GW (G0W0 from PBE) gives strontiofluorite (strontium fluoride) (3 GPa) a theoretical lowest direct band-gap energy E_dir of 10.54 eV.
GFN1-xTB (tight binding) predicts that zinc-blende InP (F-43m) (at 6 GPa) has a mean atomic volume of 24.8 Å³ per atom. In the lab, InP (F-43m) at ambient pressure shows a volume of 25.27 Å³/atom (diffraction).
WC predicts that YScGaN3 (No. 156) (at the lattice parameters of YScInN3) has a theoretical bandgap of 0.89 eV.
PBE+SOC predicts that ZrGeSb (No. 129) (at the lattice parameters of TiGeSb) has a density of states within about 0.2 eV of the Fermi energy of 0.297 states/eV per atom.
PET-OMat-S (machine-learned potential) gives GaAl3Sb2As2 (P-4m2) (remark: without LO-TO splitting) a top zone-centre optical mode of 350 cm^-1.
DFT-LDA gives LaIn3 (Pm-3m) (+4.5% uniaxial strain along [110]) (remark: doubtful) a Fermi-surface average of vF of 6.072 10⁵ m/s.
DFT-LDA gives SnGeO4 (Cmmm) (remark: doubtful: it includes the strain energy of another functional's geometry) a formation enthalpy of -1.99 eV per atom.
GGA-PBEsol gives LaPb3 (No. 221) a density of states within about 0.4 eV of the Fermi energy of 0.608 states/eV per atom, an isotropic shear modulus μ (Hill approximation) of 23.99 GPa, an aggregate Young's modulus Y (VRH) of 62.86 GPa, an elastic constant C11 of 76.24 GPa, an elastic constant C12 of 44.66 GPa and an elastic constant C44 of 31.75 GPa.
PET-OMAD-S (machine-learned potential) predicts that ordered YSe0.75S0.25 (No. 221) has a mean atomic volume of 22.3 Å³ per atom.
GGA-PBEsol gives rutile stannic oxide (-2% (001) biaxial strain) a lattice strain Δd/d0 of the (001) planes of 1.546 %.
PET-OMAD-S (machine-learned potential) gives TaNb2B6 (No. 166) an isotropic aggregate VS of 4.609 km s⁻¹ and a Debye temperature from elastic constants of 726.9 K.
GGA-PBE gives graphite (carbon) (No. 194) (-3% [11-20] uniaxial strain) a theoretical bandgap of 0.00 eV. Experimentally, unstrained C (graphite, P63/mmc) has a band gap of 0.0 eV (0 K).
GGA-PBE predicts that bcc indium has a mean atomic volume of 27.9 Å³ per atom. In experiments on In (I4/mmm), the volume is 25.49 Å³/atom (diffraction).
WC predicts that AlB2-type NbB2 (P6/mmm) (+1% uniaxial strain along [0001]) has a density of states within about 0.2 eV of the Fermi energy of 0.342 states/eV per atom, a Fermi-surface average of vF of 8.253 10⁵ m/s, an E_strain of 1.029 meV per atom and a uniaxial tensile stress (negative in compression) of 3.669 GPa.
GGA-PBEsol predicts that anatase (titania) (+3% (110) biaxial strain) has a unit-cell parameter a of 3.770 Å, a c-axis lattice parameter of 9.851 Å, a crystal density of 3.796 g/cc, a mean nearest-neighbour (NN) spacing of 1.939 Å, a minimum first-shell coordination distance d_min of O of 1.939 Å and a distance from oxygen to the furthest atom in its first coordination sphere of 2.008 Å. As measured, unstrained TiO2 (anatase, I41/amd) has a = 3.784, c = 9.515 Å and a density of 3.9 g/cm³.
r²SCAN gives HfTaC (No. 156) a mean atomic volume of 14.9 Å³ per atom.
AM05 gives ordered Ge0.25Si0.75 (No. 156) (ε_biax = +1.6% in the (0001) plane, all other strains zero) a theoretical lowest direct band-gap energy E_dir of 0.414 eV.
PBE+D3(BJ) gives zinc-blende gallium antimonide (6 GPa) a theoretical lowest direct band-gap energy E_dir of 0.691 eV. In experiments on GaSb (cubic, F-43m) at ambient pressure, the band gap is 0.7 eV (300 K).
GGA-PBEsol gives ZrVC2 (P4/mmm) a crystal density of 6.365 g/cc, a mean nearest-neighbour (NN) spacing of 2.190 Å, a unit-cell parameter a of 3.146 Å, a c-axis lattice parameter of 4.380 Å and a mean distance between the vanadium site and the 6 closest atoms of 2.213 Å.
GLLB-SC predicts that cubic antiperovskite K3BrO has an average electron effective mass of 0.48 m0.
GGA-PBEsol predicts that MoVC2 (P-3m1) has an in-plane ρ0 × λ (⊥ c) of 7.272 10⁻¹⁶ Ω m² and a ρλ product along [001] of 7.254 10⁻¹⁶ Ω m².
GGA-PBEsol predicts that rock-salt BaS (Fm-3m) has a unit-cell parameter a of 6.331 Å, a crystal density of 4.433 g/cc, a mean nearest-neighbour (NN) spacing of 3.166 Å and an average distance from S to its 6 nearest neighbors of 3.166 Å. In the lab, BaS (Fm-3m) shows a = 6.37 Å (rocksalt, 298 K) and a density of 4.25 g/cm³ (given as specific gravity).
GGA-PBEsol gives WGeSi (No. 107) a formation enthalpy of -0.22 eV per atom.
GW (G0W0 from PBE) predicts that rock-salt CsF (Fm-3m) has a theoretical bandgap of 8.33 eV. Measurements on it find a band gap of 9.9 eV.
GGA-PBE gives ordered Sn0.25Si0.75O2 (No. 71) a mean atomic volume of 9.2 Å³ per atom.
revPBE gives WTiC2 (No. 25) (remark: doubtful: it includes the strain energy of another functional's geometry) a formation enthalpy of -0.11 eV per atom.
GGA-PBEsol gives L12 LuAl3 a B0 of 86 GPa.
GGA-PBEsol predicts that AgAl (No. 166) has an elastic constant C33 of 190.4 GPa, an elastic constant C44 of 41.86 GPa, a polycrystalline Poisson's ratio ν (Hill average) of 0.329, a polycrystalline longitudinal elastic wave velocity vl of 4.782 km s⁻¹, an isotropic aggregate VS of 2.412 km s⁻¹ and a Debye temperature from elastic constants of 317.6 K.
GGA-PBEsol gives CuZnSTe (No. 160) a formation enthalpy of -0.26 eV per atom.
GGA-PBE gives Ca3GeAs (No. 221) a polycrystalline Poisson's ratio ν (Hill average) of 0.256, a polycrystalline longitudinal elastic wave velocity vl of 4.640 km s⁻¹, an isotropic aggregate VS of 2.657 km s⁻¹ and a Debye temperature from elastic constants of 273.0 K.
GGA-PBEsol gives TaWMo2 (P2/m) a density of states within about 0.2 eV of the Fermi energy of 0.405 states/eV per atom, a Fermi-surface average of vF of 7.593 10⁵ m/s, an isotropic shear modulus μ (Hill approximation) of 123.0 GPa, an aggregate Young's modulus Y (VRH) of 321.0 GPa, a direction-averaged Drude plasma frequency of 7.017 eV and a (ρλ)_avg over directions of 9.154 10⁻¹⁶ Ω m².
revTPSS gives LaAgSb2 (No. 129) (remark: doubtful: the k-mesh, or the interpolation on it, may be too coarse) a density of states within about 0.2 eV of the Fermi energy of 0.251 states/eV per atom.